Task: estimate the r2SCAN meta-GGA result for Mo5Cr (C2/m) (-1% uniaxial strain along [010]).
Answer: cell volume per atom 14.9 Å³/atom

Measurements on ZnTe (P63mc) find a band gap of 2.3 eV (nanostructure, micro-photoluminescence of single nanowires at room temperature).
Task: estimate the HSE12s result for wurtzite ZnTe (P6_3mc, #186) (under uniaxial strain of -2% in the [11-20] direction).
Answer: calculated band-gap energy 2.26 eV

Q: What does HSE06 hybrid DFT give for Cs8SeSTe2 (P2/m, #10) (with the lattice vectors of Rb8SeSTe2) (remark: doubtful)?
A: The hole effective mass (harmonic mean over directions) is 1.799 m_e.

Q: What does r2SCAN meta-GGA give for rutile VO2 (P42/mnm) (+3% shear strain between [001] and [100])?
A: The mean NN distance is 1.897 Å, the minimum first-shell coordination distance d_min of O is 1.897 Å and the maximum first-shell bond length around oxygen is 1.929 Å.